First-principles data

[hybrid DFT (HSE06)] thallium tetrathiophosphate (Tl3PS4) (space group I-43m): computed energy band gap = 2.44 eV [lab value: Tl3PS4 (Pnma): band gap = 2.2 eV (from P K emission and absorption edges, error 0.3 eV, X-ray emission and absorption)]
[DFT (r2SCAN)] HfPdAg (space group I4mm): computed energy band gap = 0.00 eV
[hybrid DFT (HSE06)] CuGeCl3 (space group R3): computed energy band gap = 3.21 eV
[r2SCAN+D4] LaBi2O4Cl (space group P4/mmm): computed energy band gap = 1.67 eV [lab value: LaBi2O4Cl (P21/c): band gap = 2.79 eV (powder, optical absorption edge)]